Simulation summary

Task: estimate the PBE+D3(BJ) result for hexagonal O4RuW (P-6m2, No. 187).
Answer: density of states N(E) averaged over approximately E_F ± 0.2 eV 0.625 states/eV per atom, spin polarization P close to the Fermi level 26.86 % and maximum site-projected spin moment 0.432 Bohr magnetons

Q: What does revTPSS give for rhombohedral C6Si5Sn (R3, No. 146) (+1.6% biaxial strain in the (0001) plane) (remark: doubtful)?
A: The electron effective mass m* is 0.38 mₑ.

Task: estimate the PBEsol result for ThPb (R-3m).
Answer: transverse wave speed c_T in a polycrystalline solid 1.623 km/s and θ_D from elastic constants 175.4 K

Q: What does GLLB-SC give for monoclinic MgS4Zn3 (Pm, No. 6) (-2.4% uniaxial strain along [010])?
A: The calculated smallest direct gap is 3.990 eV.
Measurements on Zn0.75Mg0.25S (alloy, P63mc) find a band gap of 3.95 eV (film, 300 K, optical transmission).